Computed values

Hf1 O8 Si2 Zr1 in C222
functional: HSEsol
calculated energy band gap: 5.24 eV

InTe, sheet, on the lattice of InSe
functional: PBE0@PBE
calculated energy band gap: 2.51 eV

h-BN, under biaxial strain of +0.75% in the (0001) plane
functional: DFT-LDA
calculated energy band gap: 3.33 eV
experimental value: unstrained BN (hexagonal, P63/mmc): band gap = 5.9 eV

Pb2SnTiO6 in Pmm2
functional: DFT (PBEsol)
calculated energy band gap: 2.15 eV

I1 Li1 O4 in I41/a
functional: GW (G0W0 from PBE)
calculated energy band gap: 4.77 eV

Cs1 I6 Rb1 Sn2 in P4/mmm, pressurized to 2 GPa
functional: WC
calculated energy band gap: 0.00 eV
experimental value: Cs0.5Rb0.5SnI3 (alloy, Pnma): band gap = 1.5 eV (film, photoluminescence peak)

C2 N4 Nb3 Ta3 in Cm
functional: rev-vdW-DF2
calculated energy band gap: 0.00 eV

Cd1 Hg1 Mg2 Te4 in Cm, under biaxial strain of +0.75% in the (001) plane
functional: HSE06@PBE
calculated energy band gap: 1.74 eV